Calculated properties

We ran r²SCAN+rVV10 on F8HfMn (C2/c) and found that its site magnetic moment (max.) is 2.30 μB, its μ0M is 0.00 T and its min(E_non-FM) − EFM is -2 meV per magnetic atom.

In experiments on BaNi2(AsO4)2 (R-3), the ordered moment is 2 μB (for Ni, 4.2 K, neutron diffraction). We ran r²SCAN+U on BaNi2(AsO4)2 (R-3) and found that its site magnetic moment (max.) is 1.71 μB, its μ0M is 0.00 T and its min(E_non-FM) − EFM is -3 meV per magnetic atom.

We ran r²SCAN on (H3O)CoCl3 (P63) and found that its site magnetic moment (max.) is 2.60 μB and its μ0M is 0.00 T.

We ran PBE on CeGe2Rh (Cmcm) and found that its site magnetic moment (max.) is 0.54 μB, its μ0M is 0.00 T, its unsigned degree of spin polarisation at EF is 0.0 % and its min(E_non-FM) − EFM is -3 meV per magnetic atom.

We ran r²SCAN+rVV10 on AlBrEu2S3 (P21) and found that its site magnetic moment (max.) is 6.86 μB, its μ0M is 0.93 T and its min(E_non-FM) − EFM is 2 meV per magnetic atom.

We ran r²SCAN+rVV10 on Fe5Nb2O12 (R3) and found that its site magnetic moment (max.) is 3.78 μB and its min(E_non-FM) − EFM is -144.4 meV per magnetic atom.

We ran r²SCAN on CeOs2Si2 (I4/mmm) and found that its site magnetic moment (max.) is 0.80 μB, its μ0M is 0.13 T, its unsigned degree of spin polarisation at EF is 41 % and its min(E_non-FM) − EFM is 18 meV per magnetic atom.

When AlV2O4 (I41/amd) is calculated with r²SCAN+U, the site magnetic moment (max.) is 1.82 μB and the min(E_non-FM) − EFM is -194.6 meV per magnetic atom.

When K2MnO7V2 (C2/m) is calculated with r²SCAN+U (remark: the magnetic order is undecided), the site magnetic moment (max.) is 4.18 μB, the μ0M is 0.31 T and the min(E_non-FM) − EFM is -0.2 meV per magnetic atom.

We ran r²SCAN+U on KTi2F7 (I4/mmm) and found that its site magnetic moment (max.) is 0.66 μB, its μ0M is 0.00 T and its min(E_non-FM) − EFM is -15 meV per magnetic atom.

We ran PBE on AuV (P4/mmm) and found that its site magnetic moment (max.) is 1.64 μB, its μ0M is 0.00 T, its unsigned degree of spin polarisation at EF is 0.0 % and its min(E_non-FM) − EFM is -219 meV per magnetic atom.

We ran r²SCAN+U on CaF6V (Fm-3m) (remark: the magnetic order is undecided) and found that its site magnetic moment (max.) is 0.79 μB, its μ0M is 0.08 T and its min(E_non-FM) − EFM is 0.0 meV per magnetic atom.

We ran r²SCAN+U on MnO6SrTc2 (Pmc21) and found that its site magnetic moment (max.) is 4.26 μB, its μ0M is 0.00 T and its min(E_non-FM) − EFM is -187 meV per magnetic atom.

We ran r²SCAN+U on CuMn2O4 (Imma) and found that its site magnetic moment (max.) is 3.49 μB and its unsigned degree of spin polarisation at EF is 100 %.

Experiment gives Cl3Fe (rhombohedral) an ordered moment of 4.3 μB (for Fe, neutron diffraction). When Cl3Fe (C2/c) is calculated with r²SCAN+U+rVV10, the site magnetic moment (max.) is 3.89 μB, the μ0M is 0.00 T and the min(E_non-FM) − EFM is -7 meV per magnetic atom.

We ran r²SCAN on U4Os7Be6 (Im-3m) and found that its site magnetic moment (max.) is 0.83 μB, its μ0M is 0.17 T, its unsigned degree of spin polarisation at EF is 42 % and its min(E_non-FM) − EFM is 13 meV per magnetic atom.

When FeAsO3 (R-3) is calculated with r²SCAN+rVV10, the site magnetic moment (max.) is 3.86 μB, the μ0M is 0.00 T and the min(E_non-FM) − EFM is -43 meV per magnetic atom.

We ran PBE on Gd2S3 (P42/nmc) and found that its site magnetic moment (max.) is 6.91 μB, its μ0M is 0.00 T and its min(E_non-FM) − EFM is -2 meV per magnetic atom.

When Cs2LiCrF6 (P-3m1) is calculated with r²SCAN+U (remark: the magnetic order is undecided), the site magnetic moment (max.) is 2.40 μB, the μ0M is 0.21 T and the min(E_non-FM) − EFM is 0.0 meV per magnetic atom.

We ran r²SCAN on Ge2LiMn2 (I4/mmm) and found that its site magnetic moment (max.) is 3.64 μB, its μ0M is 0.00 T, its unsigned degree of spin polarisation at EF is 0.0 % and its min(E_non-FM) − EFM is -188 meV per magnetic atom.

When AgO6Pt3 (Cmmm) is calculated with r²SCAN (remark: the magnetic order is undecided), the site magnetic moment (max.) is 0.24 μB, the μ0M is 0.06 T, the unsigned degree of spin polarisation at EF is 42 % and the min(E_non-FM) − EFM is -0.9 meV per magnetic atom.

When NaSe2Ti (R-3m) is calculated with r²SCAN (remark: the magnetic order is undecided), the site magnetic moment (max.) is 0.85 μB, the μ0M is 0.00 T, the unsigned degree of spin polarisation at EF is 0.0 % and the min(E_non-FM) − EFM is -1 meV per magnetic atom.

When Ba2FeO6Ti (Pmmm) is calculated with r²SCAN+U, the site magnetic moment (max.) is 3.84 μB, the μ0M is 0.37 T, the unsigned degree of spin polarisation at EF is 92 % and the min(E_non-FM) − EFM is 21 meV per magnetic atom.

We ran r²SCAN on CoNi2Ta (Amm2) and found that its site magnetic moment (max.) is 0.67 μB, its μ0M is 0.00 T, its unsigned degree of spin polarisation at EF is 0.0 % and its min(E_non-FM) − EFM is -7 meV per magnetic atom.